First-principles data

Crystal & Space group & System & Functional & Remark & Result & expt. \\
\hline
MoAlGeN & P-6m2 & at 1.5 GPa & LDA & - & density of states within about 0.2 eV of the Fermi energy 0.476 states/eV per atom & - \\
1T-HfSe2 & P-3m1 & +1.6% uniaxial strain along [11-20] & PBE+D3(BJ) & doubtful & static dielectric constant ε0 42.2 & unstrained HfSe2 (CdI2 type, P-3m1): static permittivity = 38.2 (in the basal plane, 298 K, from oscillator fit to reflectance, infrared reflectance) \\
InGa2AlO6 & R3 & - & r2SCAN & - & mh* (harmonic average over directions) 1.686 m_0 & - \\
Ga3In2As3P2 & R3m & - & PET-OMat-S (machine-learned potential) & - & second-order elastic constant C44 30.40 GPa; Poisson's ratio (Voigt–Reuss–Hill average) 0.254; empirically predicted hardness HV 5.207 GPa; longitudinal sound speed in the polycrystalline material 4.650 km/s; polycrystalline shear wave velocity 2.669 km/s; Debye temperature from elastic wave velocities 302.3 K & - \\
NbWTe4 & P-6m2 & +0.5% uniaxial strain along [1-100] & rev-vdW-DF2 & - & mean atomic volume 26.1 Å³/atom & - \\
CuAu-ordered Ga2PAs & - & - & HSE06 & - & calculated E_gap 1.72 eV & Ga2PAs (alloy, F-43m): band gap = 2.0 eV (300 K) \\
NbSnPb2O6 & P4/mmm & - & MACE-MPA-0 (machine-learned potential) & without LO-TO splitting & ω_max(Γ) 586 1/cm & - \\
Sn2Ag3Ni3 & Pmm2 & -1% biaxial strain in the (010) plane & SevenNet-0 (machine-learned potential) & - & ΔE vs. the undeformed cell 0.860 meV atom⁻¹; avg. in-plane stress (+ = tension) -0.849 GPa & - \\
monoclinic calcium carbide-II & - & - & PET-MAD-S 1.6 (machine-learned potential) & - & total energy with respect to the R-3m structure -45.13 meV atom⁻¹ & - \\
MoAlN2 & R-3m & - & PBEsol & - & density of states within about 0.2 eV of the Fermi energy 0.286 states/eV per atom; avg. Fermi velocity vF 6.195 10⁵ m/s & - \\
SnSi7C8 & Pm & -0.75% biaxial strain in the (001) plane & HSE06@PBE & - & calculated E_gap 2.34 eV & - \\
Cd4S3Se & Pm & - & PBE & - & ΔEf -0.70 eV/atom & - \\
MnCdCl4 & - & isolated sheet & PBEsol & - & EA 4.36 eV & - \\
sudburyite (PdSb) & P63/mmc & - & PBE & - & density of states within about 0.2 eV of the Fermi energy 0.449 states/eV per atom; avg. Fermi velocity vF 8.202 10⁵ m/s & - \\
Mg2BaP2 & P-3m1 & on the lattice of BaCd2P2 & HSEsol & - & calculated E_gap 1.76 eV & - \\
cubic SrHfO3 & Pm-3m & -0.8% uniaxial strain along [110] & optB88-vdW & - & ΔE vs. the undeformed cell 0.676 meV atom⁻¹; tension-positive uniaxial stress -1.949 GPa & - \\
Ta3W2C5 & R-3m & -1.5% biaxial strain in the (0001) plane & r2SCAN & - & out-of-plane strain ε⊥ for the (0001) orientation 1.148 % & - \\
BaCaTi2O6 & P4/mmm & -2.4% biaxial strain in the (110) plane & PBE & - & length of lattice vector a 3.935 angstrom; lattice parameter c 7.700 angstrom; mass per unit volume 5.145 g cm⁻³; average nearest-neighbor distance ⟨dNN⟩ 2.086 angstrom; shortest Ti–neighbor distance in the first coordination shell 1.868 angstrom; maximum first-shell bond length around titanium 1.982 angstrom & - \\
cobalt diarsenide & P2_1/c & +1.5% shear strain between [010] and [001] & MACE-MPA-0 (machine-learned potential) & - & ΔE vs. the undeformed cell 1.256 meV atom⁻¹; shear stress 1.708 GPa & - \\
Tl2CoP2O7 & P-421m & - & PBE+U & - & ΔEf -2.17 eV/atom & - \\
Ge3Si5 & P3m1 & +1.12% shear strain between [1-100] and [0001] & GFN1-xTB (tight binding) & - & ΔE vs. the undeformed cell 0.272 meV atom⁻¹; shear stress 0.341 GPa & - \\
PbCdLi2 & Fm-3m & - & PBEsol & without LO-TO splitting & ω_max(Γ) 290 1/cm & - \\
GaIn2AlO6 & R3 & -4.5% biaxial strain in the (0001) plane & PBE+D3(BJ) & - & ΔE vs. the undeformed cell 59.06 meV atom⁻¹; avg. in-plane stress (+ = tension) -19.40 GPa & - \\
barium titanium sulfide & Amm2 & - & SCAN & - & mean atomic volume 22.8 Å³/atom & BaTiS3 (P63/mmc): volume = 22.92 Å³/atom (diffraction) \\